DFT results

CaYIr (space group F-43m), (110) surface, 16.6 Å film
functional: N12-SX
ionization energy: 2.77 eV

NiPt2(100) surface (space group I4/mmm), slab thickness = 6.8 Å
functional: DFT-r2SCAN
density of states within about 0.2 eV of the Fermi level: 0.933 states/eV per atom
spin polarisation near the Fermi level: -41.52 %
largest spin moment on one atom: 1.219 μB

NiPdFeMn(11-20) surface (space group P3m1), slab thickness = 3.8 Å
functional: DFT-r2SCAN
net magnetic moment: 2.10 μB/atom

NiPt4Sr2Ge3 (space group P-4m2), gallium substituting for platinum (site 2 of 3), 25% Ga-doped
functional: DFT-PBEsol
density of states within about 0.4 eV of the Fermi level: 0.668 states/eV per atom

FeHf2N2 (space group I4/mmm)
functional: PBEsol+DMFT
largest lasting moment of a d shell in the paramagnet: 0.429 μB
largest instantaneous moment of a d shell: 1.614 μB
mass enhancement of the quasiparticles: 1.484

Sr2In (space group P31m), neutral In vacancy (9-fold site), 27-atom cell
functional: DFT-r2SCAN
density of states within about 0.4 eV of the Fermi level: 0.694 states/eV per atom

GaCd2LiSe4 (space group I-42m)
functional: DFT-HSE06
mean electron effective mass: 0.17 m_e

CuPt2Co2 (space group Imm2)
functional: DFT-HSE06
density of states within about 0.2 eV of the Fermi level: 0.329 states/eV per atom
spin polarisation near the Fermi level: -21.73 %
largest spin moment on one atom: 2.286 μB

ZrI2, chlorine substituting for iodine (site 1 of 2) in a sheet, site fraction 1/24
functional: WC
remark: doubtful
ionization energy: 3.87 eV

chalcopyrite MgSiAs2, tin substituting for magnesium, site fraction 1/10
functional: DFT-HSE06
calculated widest gap near the Fermi level: 1.020 eV
calculated gap between filled and empty levels: 0.210 eV
measured: undoped MgSiAs2 (I-42d): band gap = 1.83 eV

Ag2SO3(001) surface (space group P21/c), slab thickness = 14.1 Å
functional: r²SCAN+D4
ionization energy: 6.21 eV

Cu2La3(101) surface (space group I4/mmm), slab thickness = 10.7 Å
functional: TASK
density of states within about 0.2 eV of the Fermi level: 0.694 states/eV per atom

PdCs3H5 (space group P4/mbm), neutral cesium vacancy (10-fold site), 36 atoms/cell
functional: r²SCAN50
remark: doubtful
net spin moment of the cell: 1 μB

Ga3AuLa3Ge2 (space group P31m), cadmium substituting for gold, site fraction 1/6
functional: DFT-HSE06
density of states within about 0.4 eV of the Fermi level: 0.363 states/eV per atom

Al4Ca5 (space group C2/m), neutral calcium vacancy (7-fold site), 36-atom host supercell, Al-rich regime
functional: MACE-MPA-0 (machine-learned potential)
formation energy: 1.91 eV

HfBaAs2 (space group P63/mmc), neutral hafnium interstitial, 32 atoms/cell
functional: HSEsol
density of states within about 0.4 eV of the Fermi level: 0.235 states/eV per atom